Simulation summary

| Compound | Space group | System | Functional | Cell volume per atom [Å³/atom] | experiment |
|---|---|---|---|---|---|
| kyanite (Al2SiO5) | #2 | P = 1.5 GPa | PBEsol | 9.2 | Al2SiO5 (P-1) at ambient pressure: volume = 9.17 Å³/atom (298 K, diffraction) |
| In3Al3N4P2 | #156 | P = 3 GPa | PBE | 15.9 | - |